## γ-CuBr [F-43m], at 1 GPa
GW (G₀W₀@PBE) results
calculated direct band gap: 1.340 eV
lab value: CuBr (γ, cubic, F-43m) at ambient pressure: band gap = 3.08 eV (direct, at low temperature)

## zinc-blende magnesium telluride
HSE06@PBE results
calculated direct band gap: 3.231 eV
lab value: band gap = 3.67 eV (2 K)